When RuReO₆ in R-3 is calculated with DFT-r2SCAN, the mean atomic volume is 12.4 Å³ per atom.
We ran r2SCAN+rVV10 on Nb9Se in P4/mmm and found that its formation energy per atom is -0.09 eV/atom.
When IrTeCl in Pnma is calculated with r2SCAN+D4, the mean atomic volume is 23.0 Å³ per atom.
When EuPdTl2 in Cmcm is calculated with DFT-PBE, the mean atomic volume is 25.8 Å³ per atom. As measured, it has a volume of 24.55 Å³/atom (diffraction).
We ran DFT-r2SCAN on Mg₂PdO₄ in Imma and found that its mean atomic volume is 10.9 Å³ per atom.
When TaSbO₃ in C2/m is calculated with r2SCAN+D4, the mean atomic volume is 17.2 Å³ per atom.
We ran r2SCAN+rVV10 on La₃SbO₃ in C2/m and found that its incompressibility is 88 GPa.
We ran r2SCAN+rVV10 on CsBaAs₂P₅ in P2₁/m (ISPIN = 1) and found that its formation energy per atom is -0.54 eV/atom.
We ran r2SCAN+rVV10 on Ca3YSb3 in R3c and found that its D_calc is 4.63 g/cc, its energy above the lowest-energy combination of other phases is -29 meV/atom and its energy of cohesion is 4.07 eV/atom.
We ran DFT-r2SCAN on NiFe₃S₆ in Cm and found that its formation energy per atom is -0.41 eV/atom.
When LaGa₂H in P3m1 (element: H) is calculated with DFT-PBE, the average binding energy of the H atoms is 0.29 eV/atom, the volume change upon hydrogen uptake relative to the hydrogen-free structure is -0.4 %, the energy above competing phases after complete H removal is -67 meV/atom, the absolute value of the relative volume change upon uptake of its hydrogen is 0.4 % and the mean hydrogen binding energy is 0.29 eV.
We ran the learned potential PET-MAD, at its own relaxed structure and not DFT's on Ba₃Cd₄Zn₆Al₂ in I4/mmm and found that its relaxed volume (MLIP only) is 23.84 Å³ per atom, its MLFF formation energy at the MLFF-optimized geometry is -0.276 eV/atom and its distance to the convex hull for the structure optimised solely with a machine-learnt potential is 29 meV/atom.